Formula & Space group & Case & Method & Result & experiment \\
\hline
Be2PbGe2 & No. 129 & - & LDA & calculated density 7.559 g/cm³; average nearest-neighbor distance ⟨dNN⟩ 2.507 Å; cell length a 4.047 Å; lattice parameter c 9.937 Å; average distance from the Pb site to its 16 nearest neighbors 3.146 Å & - \\
AlLiSi & No. 129 & - & PBEsol & calculated density 1.967 g/cm³; average nearest-neighbor distance ⟨dNN⟩ 2.579 Å; cell length a 3.978 Å; lattice parameter c 6.616 Å; average distance from the Li site to its 13 nearest neighbors 3.095 Å & - \\
rock-salt germanium(II) selenide & - & -1.5% biaxial strain in the (001) plane & PBEsol & calculated density 6.039 g/cm³; average nearest-neighbor distance ⟨dNN⟩ 2.737 Å; d_min(Se–first shell) 2.737 Å; maximum first-shell Se–neighbour separation r_max 2.782 Å; strain component in the direction normal to (001) 0.099 % & unstrained GeSe (orthorhombic, Pnma): density = 5.6 g/cm³ (298 K) \\
BiScO3 & No. 8 & - & PBE & calculated density 6.929 g/cm³; average nearest-neighbor distance ⟨dNN⟩ 2.116 Å; cell length a 13.59 Å; unit cell dimension b 3.384 Å; lattice parameter c 7.132 Å; β (conventional cell) 118.1 deg & - \\
Ga5AlAs5Bi & No. 156 & - & PBEsol & calculated density 5.509 g/cm³; average nearest-neighbor distance ⟨dNN⟩ 2.478 Å; cell length a 4.068 Å; lattice parameter c 20.17 Å; average distance from the Bi site to its 4 nearest neighbors 2.660 Å & - \\
MoSi3C4 & P3m1 & - & PBEsol & calculated density 4.328 g/cm³; average nearest-neighbor distance ⟨dNN⟩ 1.903 Å; cell length a 3.089 Å; lattice parameter c 10.60 Å; average distance from the Mo site to its 4 nearest neighbors 2.037 Å & - \\
HgSnSeTe & No. 6 & - & PBEsol & calculated density 8.099 g/cm³; average nearest-neighbor distance ⟨dNN⟩ 2.886 Å; cell length a 4.154 Å; unit cell dimension b 4.148 Å; lattice parameter c 6.257 Å; β (conventional cell) 90.64 deg & - \\
SnSiO4 & P-6m2 & - & r2SCAN & calculated density 2.619 g/cm³; average nearest-neighbor distance ⟨dNN⟩ 1.682 Å; cell length a 5.740 Å; lattice parameter c 9.366 Å; average distance from the Sn site to its 4 nearest neighbors 1.907 Å & - \\
divanadium nitride (V2N) & No. 136 & - & PBE & calculated density 5.972 g/cm³; average nearest-neighbor distance ⟨dNN⟩ 1.965 Å; cell length a 4.736 Å; lattice parameter c 2.873 Å; average distance from the V site to its 3 nearest neighbors 1.985 Å & V2N (hexagonal, P-31m): density = 5.99 g/cm³ (theoretical density) \\
Co2CaGe2 & No. 139 & - & PBEsol & calculated density 6.432 g/cm³; average nearest-neighbor distance ⟨dNN⟩ 2.459 Å; cell length a 3.916 Å; lattice parameter c 10.21 Å; average distance from the Co site to its 4 nearest neighbors 2.305 Å & a = 4, c = 10.33 Å \\
Ir6NbBaSi4 & No. 191 & - & PBEsol & calculated density 12.84 g/cm³; average nearest-neighbor distance ⟨dNN⟩ 2.531 Å; cell length a 5.509 Å; lattice parameter c 7.363 Å; average distance from the Nb site to its 20 nearest neighbors 3.287 Å & - \\
Hf3C2 & No. 194 & - & r2SCAN & calculated density 12.32 g/cm³; average nearest-neighbor distance ⟨dNN⟩ 2.236 Å; cell length a 3.267 Å; lattice parameter c 16.31 Å; d_avg (Hf site to first-shell neighbours) 2.275 Å & - \\
ScInGe2Al2O8 & Pm & at 3 GPa & PBE & calculated density 4.897 g/cm³; average nearest-neighbor distance ⟨dNN⟩ 1.976 Å; average distance from the Ge site to its 4 nearest neighbors 2.296 Å & - \\
B2 rhodium aluminide & No. 221 & - & PBEsol & calculated density 8.213 g/cm³; average nearest-neighbor distance ⟨dNN⟩ 2.574 Å; cell length a 2.972 Å; average distance from the Rh site to its 8 nearest neighbors 2.574 Å & density = 8.1 g/cm³ (X-ray), a = 2.98 Å (CsCl type) \\
Co2FeMn & No. 123 & - & PBE & calculated density 8.145 g/cm³; average nearest-neighbor distance ⟨dNN⟩ 2.463 Å; cell length a 2.855 Å; lattice parameter c 5.718 Å; average distance from the Co site to its 12 nearest neighbors 2.595 Å & - \\
MoTaCN & No. 25 & - & PBE & calculated density 11.73 g/cm³; average nearest-neighbor distance ⟨dNN⟩ 2.200 Å; cell length a 2.853 Å; unit cell dimension b 2.958 Å; lattice parameter c 5.080 Å; average distance from the Mo site to its 6 nearest neighbors 2.206 Å & - \\
lanthanum titanium trioxide (LaTiO3) & No. 140 & - & PBE & calculated density 6.297 g/cm³; average nearest-neighbor distance ⟨dNN⟩ 2.113 Å; cell length a 5.553 Å; lattice parameter c 8.032 Å; average distance from the Ti site to its 6 nearest neighbors 2.006 Å & - \\
B1 gallium monoarsenide & - & - & PBE & calculated density 6.117 g/cm³; average nearest-neighbor distance ⟨dNN⟩ 2.698 Å; cell length a 5.396 Å; min. NN distance for Ga 2.698 Å & GaAs (cubic, F-43m): density = 5.32 g/cm³ (298 K) \\
CaGa2Si2 & P4mm & - & PBEsol & calculated density 3.333 g/cm³; average nearest-neighbor distance ⟨dNN⟩ 2.637 Å; cell length a 4.077 Å; lattice parameter c 7.063 Å; average distance from the Ga site to its 10 nearest neighbors 2.844 Å & - \\
VMoN2 & No. 123 & - & PBEsol & calculated density 7.845 g/cm³; average nearest-neighbor distance ⟨dNN⟩ 2.099 Å; cell length a 2.968 Å; lattice parameter c 4.202 Å; average distance from the Mo site to its 6 nearest neighbors 2.100 Å & - \\
Sr3NbHf2O9 & P4/mmm & - & PBE & calculated density 6.811 g/cm³; average nearest-neighbor distance ⟨dNN⟩ 2.221 Å; cell length a 4.109 Å; lattice parameter c 12.37 Å; average distance from the Hf site to its 6 nearest neighbors 2.062 Å & - \\
NiZrSi4 & No. 13 & - & PBEsol & calculated density 5.048 g/cm³; average nearest-neighbor distance ⟨dNN⟩ 2.422 Å; cell length a 4.891 Å; unit cell dimension b 8.442 Å; lattice parameter c 4.780 Å; β (conventional cell) 119.0 deg & - \\
Fe2Ba2OS2F2 & No. 139 & - & PBEsol & calculated density 5.361 g/cm³; average nearest-neighbor distance ⟨dNN⟩ 2.402 Å; cell length a 4.045 Å; lattice parameter c 19.10 Å; average distance from the Ba site to its 4 nearest neighbors 2.601 Å & a = 4.124, c = 19.088 Å \\
TaCu & No. 63 & - & PBEsol & calculated density 13.91 g/cm³; average nearest-neighbor distance ⟨dNN⟩ 2.569 Å; cell length a 2.669 Å; unit cell dimension b 10.47 Å; lattice parameter c 4.178 Å; average distance from the Ta site to its 13 nearest neighbors 2.811 Å & - \\